Computed values

Crystal, Symmetry, System, Functional, Volume [Å³ per atom], lab value
K7CuF9, C2/m, -, r2SCAN, 18.0, -
Y2Mn3Cu, R-3m, -, r2SCAN+rVV10, 19.0, -
WTeO6, P21/c, -, r2SCAN, 12.3, -
Ba2Y2Co4O11, P4/mmm, -, r2SCAN, 11.9, -
Ce₂Pd₆Cu₁₁, No. 166, -, PBE, 15.2, -
Pr₂Lu₄O₉, No. 8, -, PBEsol, 13.8, -
Mn₃NiSi, No. 8, -, r2SCAN, 12.5, -
nickelic oxide, No. 12, -, r2SCAN, 9.2, -
YRhIn, No. 62, -, r2SCAN, 21.1, -
K₂Sr₂NF₃, No. 166, -, r2SCAN+rVV10, 18.5, -
Y₃Pt₂, No. 148, -, r2SCAN, 24.3, -
UCI, No. 12, treated as non-magnetic, r2SCAN+rVV10, 23.1, -
LaB3O6, C2, -, r2SCAN, 10.2, LaB3O6 (C2/c): volume 10.60 Å³/atom (diffraction)
AgMnF₄, No. 2, -, PBE, 15.7, -
InGaI2, Pmma, -, rev-vdW-DF2, 34.7, -
Na3AlP2, I-42d, -, r2SCAN, 20.9, Na3AlP2 (Ibam): volume 22.63 Å³/atom (diffraction)
niobium tetratelluride, No. 124, -, r2SCAN+rVV10, 29.4, volume 27.67 Å³/atom (diffraction)
RbVF₃, No. 186, -, r2SCAN+U, 16.7, RbVF3 (Pm-3m): volume 14.63 Å³/atom (diffraction)
Ti2Ta3C3N2, R3m, -, r2SCAN, 10.5, -
Bi4CuCoO8, P-4, -, r2SCAN+U, 15.6, -
Ru₂Os₅B₄, No. 166, -, r2SCAN, 11.2, -
ordered CsIn₀.₅Ga₀.₅Te₂, No. 121, -, r2SCAN, 39.4, -
BaMgMnBi₂, No. 164, -, r2SCAN, 33.3, -
LiGdO₂, No. 166, -, PBE, 13.0, -
FeI3, P63/mcm, -, r2SCAN+rVV10, 34.7, -
YNiAl3, Pnma, -, r2SCAN, 17.3, -
WSb2O6, Pc, -, r2SCAN+D4, 14.0, "WSb2O6 (P-1): volume 14.04 Å³/atom (295 K, diffraction)"
NbTeBr₃, No. 2, -, r2SCAN+rVV10, 31.2, -
TaV₂Si, No. 121, -, r2SCAN, 14.5, -
Tl₂Cd₃Se₄, No. 62, -, r2SCAN+rVV10, 28.3, -
Ca2CrRuO6, P21/c, -, r2SCAN, 10.9, -
VSeCl, No. 119, -, r2SCAN, 21.9, -